crystal & symmetry & system & functional & volume [Å³ per atom] & measured \\
\hline
alpha-cristobalite SiO$_2$ & - & - & DFT-PBEsol & 14.9 & volume = 14.40 Å³/atom (338 K, diffraction) \\
tetragonal HfSiO$_4$ & #109 & under 10 GPa pressure & DFT-r2SCAN & 9.7 & HfSiO4 (I41/amd) at ambient pressure: volume = 10.73 Å³/atom (diffraction) \\